Simulation summary

With MACE-MPA-0 (machine-learned potential), we obtain for orthorhombic Ta₃NbRu₄ (Pmmm, No. 47) a lowest optical phonon frequency at Γ (imaginary shown as negative) of 26.75 cm-1.
Calculations on monoclinic CsRbLi₄Cl₆ (C2/m, No. 12) with LDA yield an average electron effective mass of 0.42 m₀.
Calculations on CuBiCl4 (C2/m) with SevenNet-l3i5+D3(BJ) (machine-learned potential) yield a formation energy from the elements of -0.81 eV per atom.
With PBE, we obtain for tetragonal Ge₄SSe₃ (P4/mmm, No. 123) a formation energy from the elements of -0.24 eV per atom.
With MACE-MPA-0 (machine-learned potential), we obtain for monoclinic Cu₄SnSiO₈ (P2/m, No. 10) (remark: without LO-TO splitting) a highest phonon wavenumber at q = 0 (without LO–TO splitting) of 673 cm-1.
With PBE, we obtain for cubic Ni₂MnGe (Fm3̄m, No. 225) (on the lattice of Ni2MnSn) a near-Fermi-level density of states (DOS, window half-width ≈ 0.2 eV) of 0.717 states/eV per atom, an average Fermi velocity of 3.992 10⁵ m/s, a spin polarisation in the vicinity of the Fermi level of -20.67 % and a maximum site-projected spin moment of 3.635 μB.
With PBEsol, we obtain for Sc3InN4 (R-3m) a calculated min. direct gap of 1.586 eV.
With MACE-MPA-0 (machine-learned potential), we obtain for orthorhombic SnPbGe₂ (Pmm2, No. 25) a volume per atom of 30.5 Å^3/atom.
With revPBE, we obtain for NbVGa6 (C2/m) a near-Fermi-level density of states (DOS, window half-width ≈ 0.2 eV) of 0.198 states/eV per atom.
With PET-OMat-S (machine-learned potential), we obtain for CsCl-type CdLa (Pm3̄m, No. 221) a volume per atom of 30.5 Å^3/atom. As measured, CdLa (Pm-3m) has a volume of 29.89 Å³/atom (diffraction).
With PET-OMAD-S (machine-learned potential), we obtain for rhombohedral CdHgSTe (R3m, No. 160) (-3% biaxial strain in the (0001) plane) an E(ε) − E(0) of 12.77 meV atom⁻¹ and a mean biaxial stress (tension positive) of -2.356 GPa.
With MACE-MPA-0 (machine-learned potential), we obtain for cubic BaMoO₃ (-2% biaxial strain in the (110) plane) a volume per atom of 14.0 Å^3/atom.
Calculations on rhombohedral LuGa₂AlO₆ (R3, No. 146) (R3 order with 46% unlike pairs) with SevenNet-l3i5 (machine-learned potential) yield a volume per atom of 10.4 Å^3/atom.
With r2SCAN, we obtain for a sheet of GeBiSbTe4 (remark: doubtful) an EA of 4.03 eV.
Calculations on trigonal PbZnSe₂ (P3m1, No. 156) (on the lattice of PbZnS2) with r²SCAN+rVV10 yield a calculated bandgap of 0.26 eV.
Calculations on trigonal TiTa₂Nb₃N₆ (P3m1, No. 156) with LAK yield a near-Fermi-level density of states (DOS, window half-width ≈ 0.4 eV) of 0.273 states/eV per atom.
With PBE, we obtain for TaGe2 (P6222) a volume per atom of 16.4 Å^3/atom. In experiments on TaGe2 (P6222), the volume is 15.79 Å³/atom (diffraction).
Calculations on Ti₃AlC₂ MAX phase (+1.5% biaxial strain in the (0001) plane) with PBEsol yield a near-Fermi-level density of states (DOS, window half-width ≈ 0.4 eV) of 0.324 states/eV per atom, an E(ε) − E(0) of 6.974 meV atom⁻¹ and a mean biaxial stress (tension positive) of 5.906 GPa.
With PBE, we obtain for orthorhombic HfNiGe₂Si₂ (F222, No. 22) (at 3 GPa) a volume per atom of 15.3 Å^3/atom.
Calculations on rhombohedral NaNbO₃ (R3c, No. 161) with PBEsol yield a calculated bandgap of 2.82 eV. Experiment gives NaNbO3 (perovskite, Pbcm) a band gap of 3.3 eV.
With PBE, we obtain for trigonal Al₂NP (P3m1, No. 156) (at 20 GPa) a volume per atom of 13.3 Å^3/atom.
With PBE+D3(BJ), we obtain for hexagonal MoVS₄ (P6̄m2, No. 187) a net magnetic moment μ of 0.13 μB/atom.
Calculations on NaMgF3 (Pm-3m) with PET-MAD-S 1.6 (machine-learned potential) yield a VRH shear modulus G of 48.57 GPa, a Young's modulus (Voigt–Reuss–Hill average) of 121.2 GPa, an E − E(Pnma) of 52.57 meV atom⁻¹, a polycrystalline Poisson's ratio ν (Hill average) of 0.248, a longitudinal sound speed in the polycrystalline material of 7.005 km s⁻¹ and a polycrystalline transverse sound velocity of 4.056 km s⁻¹. Experiment gives NaMgF3 (Pnma) a shear modulus of 46.7 GPa (single crystal, Brillouin spectroscopy).
With PBEsol, we obtain for SnSi4C5 (P3m1) a unit-cell parameter a of 3.175 angstrom, a cell length c of 13.07 angstrom, a crystal density of 4.238 g cm⁻³ and a mean distance to the closest neighbouring atom of 1.903 angstrom.